Calculated properties

- antiperovskite Ba3SnO (space group Pm-3m), +1.5% biaxial strain in the (001) plane: PBEsol volume 31.9 Å³ per atom [experiment: unstrained Ba3SnO (Pm-3m): volume = 32.34 Å³/atom (diffraction)]
- PdRb$_2$SSe (space group Imm2, #44): PET-MAD-S 1.6 (machine-learned potential) volume 27.9 Å³ per atom
- Rh$_4$Ti$_4$Sb$_3$As (space group P$\bar{4}$3m, #215): LDA volume 17.8 Å³ per atom
- Pt$_{10}$Mg$_2$As$_3$P (space group C2, #5): HSE06 (remark: doubtful: it relaxed to a cell whose proportions differ from the given one's by over 8%) volume 16.5 Å³ per atom
- SnAl$_2$MgO$_6$ (space group P$\bar{3}$m1, #164), at p = 4.5 GPa: r²SCAN+D3(BJ) volume 10.5 Å³ per atom
- ThSi2-type YSi2 (space group I41/amd): LDA volume 18.3 Å³ per atom [experiment: YSi2 (P6/mmm): volume = 17.53 Å³/atom (diffraction)]
- InPt$_9$TiHf (space group I4/mmm, #139), at p = 2 GPa: SevenNet-0 (machine-learned potential) volume 16.1 Å³ per atom
- NiPdCo (space group Imm2, #44): SOGGA volume 11.8 Å³ per atom
- Fe3As2O8 (space group P-1), +2% biaxial strain in the (001) plane: r2SCAN volume 12.8 Å³ per atom
- Al$_5$CoRu$_5$Nb (space group I$\bar{4}$m2, #119), at p = 6 GPa: HSE06 volume 12.9 Å³ per atom
- In$_3$BN$_2$P$_2$ (space group P3m1, #156), at p = 3 GPa: r2SCAN volume 16.6 Å³ per atom
- InAg$_4$Ba$_2$Ge$_3$ (space group P$\bar{4}$m2, #115): HSE03 volume 24.2 Å³ per atom
- Ge4SSe2Te (space group P2/m), at 1.5 GPa: SevenNet-l3i5 (machine-learned potential) volume 22.6 Å³ per atom
- C$_7$H$_{10}$O$_5$ (space group P2$_1$, #4), at p = 3 GPa: r²SCAN+D3(BJ) volume 7.5 Å³ per atom [experiment: C7H10O5 (P21) at ambient pressure: volume = 8.64 Å³/atom (293 K, diffraction)]
- Si$_3$Mo$_2$C$_2$N$_3$ (space group R3m, #160), at p = 16 GPa: r2SCAN volume 8.4 Å³ per atom
- WS$_2$ (space group P$\bar{6}$m2, #187), at p = 0.5 GPa: HSE06+D3 volume 18.2 Å³ per atom [experiment: WS2 (R3m) at ambient pressure: volume = 17.74 Å³/atom (diffraction)]